[HSE06] SnSSe [Cm], Te substituting for Se (site 1 of 3), 1 in 9: calculated widest gap near the Fermi level = 1.508 eV, calculated gap between filled and empty levels = 1.508 eV [measured: SnSSe (alloy, P-3m1): band gap 1.59 eV (nanostructure, diffuse reflectance)]
[LDA] Cr3Si-type trimolybdenum silicide: lattice constant a = 4.843 Å [measured: a = 4.89 Å]
[r2SCAN] ordered In1.5Ga0.5NAs [P-4m2], point defect Sn(As) (site 2 of 3), 25% Sn doping (remark: doubtful): density of states within about 0.4 eV of the Fermi level = 0.187 states/eV per atom
[r²SCAN+rVV10] TaWMo2S8 [Cm] (remark: doubtful: it includes the strain energy of another functional's geometry): energy of formation = -1.08 eV per atom
[PBEsol] Ba2Ca2TiRuO8 [Amm2]: calculated band gap = 0.00 eV
[LAK] Zr3Sn3N8 [R-3m], point defect Va(Zr) (q = 0) (6-fold site), 28-site supercell: net spin moment of the cell = 4 μB, largest spin moment on one atom = 0.412 μB
[PBE] PtNiGeSi [P21/m], (010) surface, 3.6 Å film: mean distance to the nearest neighbour = 2.293 Å, distance between the film's outermost nuclei = 3.200 Å, shortest distance between two atoms = 2.212 Å
[PBE] ordered Ta0.5Nb0.5VO5 [P1]: mean electron mass = 1.34 electron masses
[AM05] CaPbB4C4 [I422], point defect Ca(Pb) (q = 0), 40-atom host supercell, chemical potentials taken from the elemental phases (remark: doubtful: it includes the strain energy of another functional's geometry): defect formation energy = -3.57 eV
[PBEsol] ZrNiSi2 [Pmn21]: density of states within about 0.2 eV of the Fermi level = 0.295 states/eV per atom
[r2SCAN] Hf3SnSe2S6, point defect Se(S) (q = 0) (next to 2 Hf and 1 Sn) in a sheet, 36-site supercell: ionization potential = 6.56 eV
[LDA] ordered InSb0.75P0.25 [P-43m]: bulk modulus = 51 GPa
[PBE+D3(BJ)] tetragonal silver iodide, nanosheet, number of layers: 3: mean distance to the nearest neighbour = 2.896 Å, height between the outermost atoms = 16.56 Å, mean spacing of the layers = 6.357 Å
[PBE] wurtzite cadmium sulfide, (10-10) face, 18.2 Å thick: electron affinity = 4.67 eV [measured: CdS (P63mc): electron affinity 4.5 eV]
[PBEsol] PbCdTe2 [R-3m]: energy of formation = -0.31 eV per atom
[PBEsol] HfSe2, sheet: ionization potential = 5.46 eV
[PBE] ordered Ta0.25Nb0.75 [Fm-3m], point defect Zr(Ta), 1/8 substitution: substitution energy = 0.34 eV
[optB88-vdW] TiMo2Si6 [C222], point defect B(i) (q = 0), 36-atom host supercell, chemical potentials taken from the elemental phases (remark: doubtful: it includes the strain energy of another functional's geometry): defect formation energy = 1.76 eV
[PBE] ordered K0.5Li1.5TlI1.5Br1.5 [Cm]: hole mass (harmonic mean over directions) = 0.856 m_e
[PBE] TiCoCuAl [P4mm], (110) face, 9.9 Å thick (remark: doubtful: it includes the strain energy of another functional's geometry): surface energy = 1.61 J/m²
[PBE] Co2NiSi6 [P-3m1], (11-20) face, 7.5 Å thick: work function = 5.01 eV
[r2SCAN] NbNiAl2 [I-4m2]: density of states within about 0.4 eV of the Fermi level = 0.787 states/eV per atom
[HSE06@PBE] CdHgZnS3 [P3m1]: calculated band gap = 1.51 eV
[PBE+D3(BJ)] ordered MoS0.75Se0.5Te0.75 [Cm], point defect P(Se) (site 1 of 2), 25% P doping: lattice constant a = 25.94 Å, lattice constant b = 3.308 Å, lattice constant c = 5.691 Å, mean distance from the doped site to its 3 nearest neighbours = 2.430 Å, change in volume per atom = -2.156 %